Calculated properties

- C10H12N2 in P21/c, 2 GPa: G0W0+BSE refractive index at λ = 589 nm from the Bethe–Salpeter equation 1.831
- CaSn2O5 in C2/c: HSE06+BSE refractive index at λ = 589 nm from the Bethe–Salpeter equation 1.999
- lutetium oxide in P-3m1, at the lattice parameters of Tb2O3: HSE06+BSE refractive index at λ = 589 nm from the Bethe–Salpeter equation 2.183; vs lab value: unstrained Lu2O3 (Ia-3): refractive index 1.9349 (single crystal, at 589.3 nm, small-prism refractometry)
- monoclinic YHO2: HSE06+BSE refractive index at λ = 589 nm from the Bethe–Salpeter equation 1.969
- Ruddlesden-Popper barium orthostannate: HSE06+BSE refractive index at λ = 589 nm from the Bethe–Salpeter equation 2.134
- zirconia in Pca21, [010], [100] shear strain component = +4.5%: HSE06+BSE refractive index at λ = 589 nm from the Bethe–Salpeter equation 2.341; vs lab value: unstrained ZrO2 (phase not stated): refractive index 2.19
- 2H-silver aluminate, [0001], [11-20] shear strain component = +2.25%: HSE06+BSE refractive index at λ = 589 nm from the Bethe–Salpeter equation 2.474
- Sr2MgI6 in C2/m: HSE06+BSE refractive index at λ = 589 nm from the Bethe–Salpeter equation 2.178